Experiment gives MgTiO3 (R-3) a Debye temperature of 687 K (from elastic constants, from the density and sound velocities measured by Liebermann). Experiment gives MgTiO3 (ilmenite structure, R-3) a longitudinal speed of sound of 8.38 km/s (polycrystal) and a transverse speed of sound of 4.49 km/s (polycrystal). At the MACE-MPA-0 (machine-learned potential) level, MgTiO3 (C2/c) shows a polycrystalline shear modulus in the Voigt-Reuss-Hill approximation of 40.56 GPa, a VRH-averaged elastic modulus E of 106.7 GPa, a Hill-averaged Poisson ratio of 0.315, a speed of sound (longitudinal, polycrystalline) of 6.974 km s⁻¹, a shear sound speed (polycrystalline) of 3.623 km s⁻¹ and a θ_D^el of 514.5 K. As measured, ZnSe (F-43m) has a shear modulus of 29.1 GPa, a Young's modulus of 70 GPa, a C11 of 80.96 GPa (cubic, single crystal, 298 K, constant E), a C12 of 50.6 GPa (295 K, ultrasonic pulse echo) and a C44 of 40 GPa (zincblende, 298 K). According to PBE+D3(BJ), ZnSe (zinc selenide) has a polycrystalline shear modulus in the Voigt-Reuss-Hill approximation of 27.59 GPa, a VRH-averaged elastic modulus E of 72.42 GPa, an elastic stiffness constant C11 of 86.66 GPa, an elastic stiffness constant C12 of 53.27 GPa and an elastic stiffness constant C44 of 38.63 GPa. In the lab, PbSe (Fm-3m) shows a shear modulus of 25.3 GPa (rock salt, ultrasonic sound velocity), a Young's modulus of 64.3 GPa (polycrystal, resonant ultrasound spectroscopy), a C11 of 117.8 GPa (cubic, single crystal, 298 K), a C12 of 19 GPa (cubic) and a C44 of 15.9 GPa (rock salt, 298 K). According to GGA-PBEsol, rock-salt PbSe (Fm-3m) has a polycrystalline shear modulus in the Voigt-Reuss-Hill approximation of 30.18 GPa, a VRH-averaged elastic modulus E of 76.26 GPa, an elastic stiffness constant C11 of 138.6 GPa, an elastic stiffness constant C12 of 11.30 GPa and an elastic stiffness constant C44 of 17.36 GPa. According to PET-MAD-S 1.6 (machine-learned potential), TaP (P-6m2) (on the lattice of MoP) has a polycrystalline shear modulus in the Voigt-Reuss-Hill approximation of 155.7 GPa, a VRH-averaged elastic modulus E of 391.9 GPa, an elastic stiffness constant C11 of 376.3 GPa, an elastic stiffness constant C12 of 165.4 GPa, an elastic stiffness constant C13 of 212.9 GPa and an elastic stiffness constant C33 of 562.3 GPa. Experiment gives TlCl (CsCl type, Pm-3m) a Poisson's ratio of 0.33 (300 K, Hill average from single-crystal constants, ultrasonic pulse). Experiment gives TlCl (Pm-3m) a shear modulus of 9.3 GPa and a Young's modulus of 25 GPa. At the PET-MAD-S 1.6 (machine-learned potential) level, rocksalt thallium chloride shows a polycrystalline shear modulus in the Voigt-Reuss-Hill approximation of 5.72 GPa, a VRH-averaged elastic modulus E of 15.72 GPa, an energy per atom referenced to the CsCl-type structure of 9.16 meV atom⁻¹ and a Hill-averaged Poisson ratio of 0.374. At the GGA-PBE level, ordered InSb0.8As0.2 (Imm2) shows a polycrystalline shear modulus in the Voigt-Reuss-Hill approximation of 20.12 GPa and a VRH-averaged elastic modulus E of 51.40 GPa. According to PET-OMAD-S (machine-learned potential), Ba2GaTaO6 (P4/mmm) has a polycrystalline shear modulus in the Voigt-Reuss-Hill approximation of 97.03 GPa, a VRH-averaged elastic modulus E of 240.2 GPa, a Hill-averaged Poisson ratio of 0.238, a speed of sound (longitudinal, polycrystalline) of 5.999 km s⁻¹, a shear sound speed (polycrystalline) of 3.518 km s⁻¹ and a θ_D^el of 491.8 K. At the GGA-PBE level, TiSiO4 (titanium orthosilicate) (F-43m) shows a polycrystalline shear modulus in the Voigt-Reuss-Hill approximation of 26.07 GPa, a VRH-averaged elastic modulus E of 72.57 GPa and an ω_max(Γ) of the simulation cell of 1116 cm^-1. At the GFN1-xTB (tight binding) level, ordered Si0.5Ge0.5 (Pmm2) shows a polycrystalline shear modulus in the Voigt-Reuss-Hill approximation of 39.18 GPa and a VRH-averaged elastic modulus E of 100.4 GPa. At the PET-OMat-S (machine-learned potential) level, ordered LiCl0.8Br0.2 (R-3m) shows a polycrystalline shear modulus in the Voigt-Reuss-Hill approximation of 19.04 GPa, a VRH-averaged elastic modulus E of 47.10 GPa, an elastic stiffness constant C11 of 58.61 GPa, an elastic stiffness constant C12 of 17.92 GPa, an elastic stiffness constant C13 of 13.49 GPa and an elastic stiffness constant C33 of 61.58 GPa. According to MACE-MPA-0 (machine-learned potential), Cs2AuCuO2 (C2/m) has a polycrystalline shear modulus in the Voigt-Reuss-Hill approximation of 5.73 GPa, a VRH-averaged elastic modulus E of 15.59 GPa, a Hill-averaged Poisson ratio of 0.359, a speed of sound (longitudinal, polycrystalline) of 2.217 km s⁻¹, a shear sound speed (polycrystalline) of 1.039 km s⁻¹ and a θ_D^el of 113.2 K. At the MACE-MPA-0 (machine-learned potential) level, CdHg2S3 (P3m1) shows a polycrystalline shear modulus in the Voigt-Reuss-Hill approximation of 14.83 GPa, a VRH-averaged elastic modulus E of 40.44 GPa, an elastic stiffness constant C11 of 76.44 GPa, an elastic stiffness constant C12 of 39.33 GPa, an elastic stiffness constant C13 of 33.52 GPa and an elastic stiffness constant C33 of 79.60 GPa. According to SevenNet-0 (machine-learned potential), ScTi6Sn6 (P6/mmm) has a polycrystalline shear modulus in the Voigt-Reuss-Hill approximation of 24.30 GPa, a VRH-averaged elastic modulus E of 66.59 GPa, an elastic stiffness constant C11 of 108.8 GPa, an elastic stiffness constant C12 of 78.72 GPa, an elastic stiffness constant C13 of 66.50 GPa and an elastic stiffness constant C33 of 127.4 GPa. At the EAM (force field) level, Fe3Co2Ni (P4/mmm) shows a polycrystalline shear modulus in the Voigt-Reuss-Hill approximation of 58.99 GPa, a VRH-averaged elastic modulus E of 158.2 GPa, an elastic stiffness constant C11 of 191.4 GPa, an elastic stiffness constant C12 of 153.6 GPa, an elastic stiffness constant C13 of 153.7 GPa and an elastic stiffness constant C33 of 191.7 GPa. At the MACE-MPA-0 (machine-learned potential) level, MnPtPd2Ni4 (Pmmm) shows a polycrystalline shear modulus in the Voigt-Reuss-Hill approximation of 79.99 GPa and a VRH-averaged elastic modulus E of 209.5 GPa. At the MACE-MPA-0 (machine-learned potential) level, cubic lead hafnate shows a polycrystalline shear modulus in the Voigt-Reuss-Hill approximation of 86.55 GPa, a VRH-averaged elastic modulus E of 222.4 GPa, an elastic stiffness constant C11 of 318.5 GPa, an elastic stiffness constant C12 of 99.31 GPa, an elastic stiffness constant C44 of 73.88 GPa and a Hill-averaged Poisson ratio of 0.285. According to rigid-ion Morse (force field), Zn2SnGeO6 (R3) has a polycrystalline shear modulus in the Voigt-Reuss-Hill approximation of 71.80 GPa, a VRH-averaged elastic modulus E of 188.1 GPa, an elastic stiffness constant C11 of 332.5 GPa, an elastic stiffness constant C12 of 131.2 GPa, an elastic stiffness constant C13 of 80.42 GPa and an elastic stiffness constant C33 of 258.9 GPa. At the PET-OMat-S (machine-learned potential) level, GeSi13 (R3m) shows a polycrystalline shear modulus in the Voigt-Reuss-Hill approximation of 58.84 GPa, a VRH-averaged elastic modulus E of 143.3 GPa, an elastic stiffness constant C11 of 171.3 GPa, an elastic stiffness constant C12 of 46.11 GPa, an elastic stiffness constant C13 of 37.00 GPa and an elastic stiffness constant C33 of 179.8 GPa. According to SevenNet-l3i5 (machine-learned potential), Cs2Pb2ClBr5 (Fmm2) has a polycrystalline shear modulus in the Voigt-Reuss-Hill approximation of 6.09 GPa and a VRH-averaged elastic modulus E of 16.36 GPa. At the PET-OMAD-S+D3(BJ) (machine-learned potential) level, In2Al5PAs6 (Cm) shows a polycrystalline shear modulus in the Voigt-Reuss-Hill approximation of 32.71 GPa, a VRH-averaged elastic modulus E of 84.93 GPa, a Hill-averaged Poisson ratio of 0.298, an empirically predicted hardness H_V of 4.938 GPa, a speed of sound (longitudinal, polycrystalline) of 5.132 km s⁻¹ and a shear sound speed (polycrystalline) of 2.751 km s⁻¹. At the PET-OMat-S+D3(BJ) (machine-learned potential) level, Mg4SSeTe2 (P-42m) shows a polycrystalline shear modulus in the Voigt-Reuss-Hill approximation of 13.30 GPa, a VRH-averaged elastic modulus E of 36.36 GPa, an elastic stiffness constant C11 of 57.35 GPa, an elastic stiffness constant C12 of 41.63 GPa, an elastic stiffness constant C13 of 39.35 GPa and an elastic stiffness constant C33 of 55.12 GPa. According to MACE-MPA-0 (machine-learned potential), BeZnS2 (P3m1) has a polycrystalline shear modulus in the Voigt-Reuss-Hill approximation of 39.08 GPa, a VRH-averaged elastic modulus E of 100.7 GPa, an elastic stiffness constant C11 of 128.9 GPa, an elastic stiffness constant C12 of 53.52 GPa, an elastic stiffness constant C13 of 42.69 GPa and an elastic stiffness constant C33 of 183.5 GPa. At the GGA-PBE level, CuInW2O8 (P2) shows a polycrystalline shear modulus in the Voigt-Reuss-Hill approximation of 44.06 GPa, a VRH-averaged elastic modulus E of 118.2 GPa, a Hill-averaged Poisson ratio of 0.341, a speed of sound (longitudinal, polycrystalline) of 4.867 km s⁻¹ and a shear sound speed (polycrystalline) of 2.392 km s⁻¹. According to PET-OMat-S (machine-learned potential), TaZr2N3 (I4/mmm) has a polycrystalline shear modulus in the Voigt-Reuss-Hill approximation of 108.8 GPa, a VRH-averaged elastic modulus E of 286.9 GPa, an elastic stiffness constant C11 of 414.8 GPa, an elastic stiffness constant C12 of 267.7 GPa, an elastic stiffness constant C13 of 131.6 GPa and an elastic stiffness constant C33 of 483.4 GPa.